First-principles data

Calculations on Ir5Ge3 (Pbam) with r²SCAN yield a volume per atom of 14.7 Å3/atom.
With r2SCAN+rVV10, we obtain for NaLiSr4BiAsTe2 (Pmmn) a volume per atom of 31.7 Å3/atom.
With r²SCAN, we obtain for Li2Te2O5 (P21) a volume per atom of 13.5 Å3/atom. Measurements on Li2Te2O5 (P21/c) find a volume of 13.79 Å³/atom (diffraction).
Calculations on CsK3Mg4F12 (Cmcm) with r²SCAN yield a volume per atom of 13.5 Å3/atom.
Calculations on Bi13O20 (R3) with r²SCAN yield a volume per atom of 16.6 Å3/atom. As measured, Bi13O20 (I23) has a volume of 16.32 Å³/atom (diffraction).
With HSE06, we obtain for SrGa2O4 (P21/c) a volume per atom of 14.5 Å3/atom. Experimentally, it has a volume of 14.42 Å³/atom (diffraction).
With r²SCAN, we obtain for Ba3In2WO9 (P-3m1) a volume per atom of 14.5 Å3/atom.
Calculations on Dy3InSe6 (Pnnm) with r²SCAN yield a volume per atom of 24.3 Å3/atom.
With r²SCAN, we obtain for InTaO3 (C2/m) a volume per atom of 17.0 Å3/atom.
Calculations on ThAgSbO (P4/nmm) with r²SCAN yield a volume per atom of 20.6 Å3/atom.
With r2SCAN+rVV10, we obtain for Ag3TaTe4 (P-43m) a volume per atom of 32.0 Å3/atom.
With r²SCAN, we obtain for Nb5WBi2 (P4mm) a volume per atom of 21.2 Å3/atom.
Calculations on Co4Ni5Ge (Cmmm) with r²SCAN yield a volume per atom of 10.9 Å3/atom.
Calculations on elpasolite Cs2NaLaF6 (Fm-3m) with r²SCAN yield a volume per atom of 19.8 Å3/atom.
With r²SCAN, we obtain for RbInW2O8 (C2/c) a volume per atom of 14.0 Å3/atom. Experiment gives RbInW2O8 (P-3m1) a volume of 18.70 Å³/atom (diffraction).
With HSE06+D3, we obtain for Rb2LiAlAs2 (Ibam) a volume per atom of 24.7 Å3/atom.
Calculations on CuTcO4 (Fd-3m) with r2SCAN+U yield a volume per atom of 13.3 Å3/atom.
Calculations on AgHg2InS4 (I-42m) with r²SCAN yield a volume per atom of 25.3 Å3/atom.
With r²SCAN, we obtain for Rh2Hf3O9 (C2/c) a volume per atom of 11.9 Å3/atom.
With r2SCAN+rVV10, we obtain for SrMgMo6S8 (P1) a volume per atom of 18.9 Å3/atom.
With r2SCAN+U, we obtain for Mn8PdSi15O40 (P-1) a volume per atom of 9.9 Å3/atom.
With r2SCANh, we obtain for orthorhombic YInO3 (treated as non-magnetic) a volume per atom of 12.8 Å3/atom. Experimentally, YInO3 (P63cm) has a volume of 13.86 Å³/atom (diffraction).
With r²SCAN, we obtain for LiNi2Si4 (R-3m) a volume per atom of 14.4 Å3/atom.
With optB86b-vdW, we obtain for Na2Li7Sb3 (P-3m1) a volume per atom of 18.9 Å3/atom.